HSEsol predicts that BaTiO3 [Amm2] (-4.5% biaxial strain in the (010) plane) has a theoretical direct gap E_g,dir of 4.013 eV. Experiment gives unstrained BaTiO3 (P4mm) a smallest direct gap of 3.05 eV (298 K, optical absorption).

HSE06@PBE gives orthorhombic magnesium silicon nitride a theoretical direct gap E_g,dir of 6.150 eV. As measured, MgSiN2 (Pna21) has a smallest direct gap of 6.35 eV (film, optical transmittance).

HSE06 predicts that Sc4GeO8 [C2/m, no. 12] has a theoretical direct gap E_g,dir of 5.316 eV.

rSCAN predicts that CaAl2ZrO6 [R32] has a theoretical direct gap E_g,dir of 4.148 eV.

PBE0 predicts that GeSnSSe [R3m] (remark: doubtful: the step to a band edge, which was taken from another method's bands, may not hold here) has a theoretical direct gap E_g,dir of 0.406 eV.

HSE06@PBE gives InGa2Al2As5 [Cm] (-1% biaxial strain in the (001) plane) a theoretical direct gap E_g,dir of 1.554 eV.

B3LYP predicts that ordered Al0.75In0.25P [P-43m, no. 215] ((001) biaxial strain, ε = -0.5%) has a theoretical direct gap E_g,dir of 3.114 eV.

WC gives indium monosulfide [Pnnm, no. 58] a theoretical direct gap E_g,dir of 1.620 eV. Measurements on InS (Pnnm) find a smallest direct gap of 2.44 eV (single crystal, 300 K, optical measurements).

HSE06@PBE gives ordered W0.25Mo0.75Te2 [P-6m2, no. 187] (uniaxial strain ∥ [0001]: +2%) a theoretical direct gap E_g,dir of 1.501 eV.

HSE06@PBE predicts that Ga7InSe7S [P3m1, no. 156] (+2.25% [1-100]/[0001] shear strain) has a theoretical direct gap E_g,dir of 1.607 eV.

LDA gives zinc-blende aluminum antimonide a theoretical direct gap E_g,dir of 1.514 eV. In experiments on it, the smallest direct gap is 2.3 eV (300 K).

HSE06@PBE gives BeNaRbF4 [P63, no. 173] (same cell size and shape as KNaBeF4) a theoretical direct gap E_g,dir of 8.758 eV.

GW (G0W0 from PBEsol) predicts that zinc-blende aluminum arsenide [F-43m, no. 216] (+1.6% equibiaxial strain in (110), other strain components zero) has a theoretical direct gap E_g,dir of 2.561 eV. Experimentally, unstrained AlAs (F-43m) has a smallest direct gap of 3.1 eV.

PBE0@PBE predicts that zinc-blende ZnS (at 3 gigapascals) has a theoretical direct gap E_g,dir of 4.096 eV. As measured, ZnS (β, zincblende, F-43m) at ambient pressure has a band gap of 3.84 eV.

HSE06@PBE gives MgCa3F8 [Cmmm, no. 65] ((010) biaxial strain, ε = -1%) a theoretical direct gap E_g,dir of 8.772 eV.

r²SCAN gives ordered ZnS0.5Se0.5 [P3m1, no. 156] a theoretical direct gap E_g,dir of 2.032 eV.

GGA-PBEsol predicts that InAlGa2O6 [R3, no. 146] (at 6 gigapascals) has a theoretical direct gap E_g,dir of 2.928 eV.

GW (G0W0 from LDA) predicts that Sn2S3Se [P3m1] (+0.5% biaxial strain in the (0001) plane) has a theoretical direct gap E_g,dir of 1.423 eV.

GGA-PBEsol gives BaZn2F6 [P-3m1] a theoretical direct gap E_g,dir of 4.186 eV.

GGA-PBEsol predicts that a sheet of HgI2 has a theoretical direct gap E_g,dir of 1.554 eV.

GGA-PBEsol predicts that ordered Cd0.4Zn0.6O [Imm2, no. 44] (remark: doubtful: the gap is so narrow that the bands may be crossed or inverted) has a theoretical direct gap E_g,dir of 0.063 eV. Measurements on Cd0.4Zn0.6O (alloy, wurtzite, P63mc) find an optical gap of 2.95 eV (direct, electrodeposited polycrystalline film, optical transmission).

r²SCAN predicts that AlIn6Sb2As5 [Cm, no. 8] (remark: doubtful: the gap is so narrow that the bands may be crossed or inverted) has a theoretical direct gap E_g,dir of 0.029 eV.

HSE06+D3(BJ)-ATM gives Sn4S5Se3 [Pm] a theoretical direct gap E_g,dir of 1.608 eV. In the lab, SnS1.25Se0.75 (alloy, P-3m1) shows an optical gap of 1.71 eV (300 K, piezoreflectance).

RPBE predicts that pyrite-type magnesium peroxide has a theoretical direct gap E_g,dir of 3.853 eV. Experimentally, MgO2 (Pa-3) has an optical gap of 4.41 eV (nanostructure, UV-Vis absorption).

WC gives a sheet of Hf3ZrSe8 a theoretical direct gap E_g,dir of 0.500 eV.

GGA-PBE predicts that Hf2GeSiO8 [P3m1, no. 156] has a theoretical direct gap E_g,dir of 3.738 eV.

LDA predicts that GeSi2N4 [I-42d, no. 122] has a theoretical direct gap E_g,dir of 3.215 eV.

HSE06@PBE gives MoSTe [P63mc, no. 186] a theoretical direct gap E_g,dir of 1.857 eV.

PBE0@PBE gives ordered Si0.625Ge0.375 [P-43m, no. 215] ((111) biaxial strain, ε = -2.4%) a theoretical direct gap E_g,dir of 1.399 eV.

GW (G0W0 from PBE) gives barium oxide [P4/nmm, no. 129] a theoretical direct gap E_g,dir of 4.708 eV. In experiments on BaO (NaCl type, Fm-3m), the smallest direct gap is 3.98 eV (single crystal, 2 K, direct gap at X point).

WC predicts that an isolated sheet of BiSbSeTe2 (in-plane strain: +2%, biaxial) has a theoretical direct gap E_g,dir of 0.943 eV.

HSE06 predicts that 6R-lead(II) iodide [R-3m, no. 166] has a theoretical direct gap E_g,dir of 2.797 eV. As measured, PbI2 (P-3m1) has a band gap of 2.32 eV (298 K, direct).